Calculated properties

crystal, space group, case, theory, remark, calculated energy band gap [eV], lab value
Pt₂NCl, "P-4m2, tetragonal", on the lattice of Pt2NBr, optB88-vdW, -, 0.0, -
ordered In₀.₅Al₀.₅P, "P-4m2, tetragonal", -, GW (G0W0 from PBE), -, 2.2, "In0.5Al0.5P (zincblende random alloy, F-43m): smallest direct gap 2.6 eV (film, low-temperature optical absorption)"
ε-iron monosilicide, "P2₁3, cubic", -, r²SCAN, -, 0.3, "band gap 0.06 eV (B20 cubic chiral, single crystal, electrical resistivity)"
TaNb₂N₃, "P2₁/m, monoclinic", -, WC, -, 0.0, -
MgGe₂PbO₅, "P3m1, trigonal", on the lattice of MgGe2SnO5, optB88-vdW, doubtful: the gap is so narrow that the bands may be crossed or inverted, 0.0, -
Fe2PdNi, P4/mmm, -, GGA-PBEsol, -, 0.0, -
germanium phosphide, -, freestanding sheet, GLLB-SC, -, 2.5, -
ordered Hf₀.₂₅Ti₀.₇₅O₂, "Pm, monoclinic", -, PW91, -, 2.8, -